Calculated properties

Experimentally, C10H22Cl2N2O4 (P-1) has a volume of 9.33 Å³/atom (120 K, diffraction). r²SCAN+rVV10 gives C10H22Cl2N2O4 in P-1 a V/N of 9.1 Å^3/atom.

r2SCAN meta-GGA predicts that laurionite (lead chloride hydroxide) has a Pugh's ratio B/G of 2.95, a longitudinal wave speed cL of 2.81 km s⁻¹, a sound velocity vT (shear mode) of 1.36 km s⁻¹, an average acoustic velocity of 1.53 km s⁻¹, a characteristic Debye temperature Θ of 175 K and a lower limit of lattice thermal conductivity of 0.45 W m⁻¹ K⁻¹.

r2SCAN meta-GGA predicts that BiCuSF2 in Cmcm, orthorhombic has a closest Cu–S contact distance of 2.12 Å and a closest Bi–F contact distance of 2.35 Å.

HSE06 hybrid DFT gives Rb4U3PuO12 in I4/mmm, tetragonal a largest absolute integrated magnetization in any Pu atomic sphere of 3.65 Bohr magnetons and a largest absolute integrated magnetization in any U atomic sphere of 0.89 Bohr magnetons.